DFT results

Q: What does r2SCAN meta-GGA give for TiMo2 in P-3m1, #164?
A: The incompressibility is 208 GPa.

Task: estimate the PET-OMAD-S (machine-learned potential) result for L21 YPd2In.
Answer: incompressibility 111 GPa

Q: What does GGA-PBEsol give for AlN ((10-10) biaxial strain, ε = -0.5%)?
A: The incompressibility is 207 GPa.
When unstrained AlN (P63mc) is measured, the bulk modulus is 201 GPa (ceramic, hot pressed, 1% porosity).

Task: estimate the GGA-PBEsol result for NbP in I4_1md, #109.
Answer: incompressibility 204 GPa
In experiments on it, the bulk modulus is 207 GPa (synchrotron XRD in a diamond anvil cell).

Q: What does GGA-PBE give for NbW3 in Fm-3m, #225?
A: The incompressibility is 270 GPa.

Q: What does GGA-PBEsol give for AlH3 in R-3c?
A: The incompressibility is 40 GPa.
Measurements on it find a bulk modulus of 47.9 GPa (298 K, DAC XRD compression).

Q: What does GGA-PBEsol give for w-BN in P6_3mc, #186?
A: The incompressibility is 386 GPa.
In the lab, it shows a bulk modulus of 400 GPa (wurtzite, 300 K).

Task: estimate the PET-OMAD-S (machine-learned potential) result for CrB-type ScSi in Cmcm, #63.
Answer: incompressibility 103 GPa

Q: What does GGA-PBEsol give for ordered Mg0.75Zn0.25O in Pm-3m, #221?
A: The incompressibility is 168 GPa.

Q: What does GGA-PBEsol give for Cu3Rh in Pm-3m, #221?
A: The incompressibility is 192 GPa.

Q: What does PET-OMAD-S (machine-learned potential) give for PbGe in F-43m?
A: The incompressibility is 39 GPa.

Task: estimate the GGA-PBEsol result for AlBN2 in R3m, #160 ((0001) biaxial strain, ε = -1.6%).
Answer: incompressibility 279 GPa

Task: estimate the GGA-PBEsol result for Pd in Fm-3m (at 8 GPa).
Answer: incompressibility 246 GPa
In experiments on Pd (Fm-3m) at ambient pressure, the bulk modulus is 180.8 GPa (300 K).

Task: estimate the PET-OMAD-S (machine-learned potential) result for VZrTiN3 in I4mm, #107.
Answer: incompressibility 254 GPa

Q: What does PBE+D3(BJ) give for B2NP in Cm, #8 (uniaxially strained by -1.5% along [010])?
A: The incompressibility is 198 GPa.

Task: estimate the GGA-PBEsol result for ordered Sn0.5Ge0.5 in P-3m1, #164.
Answer: incompressibility 49 GPa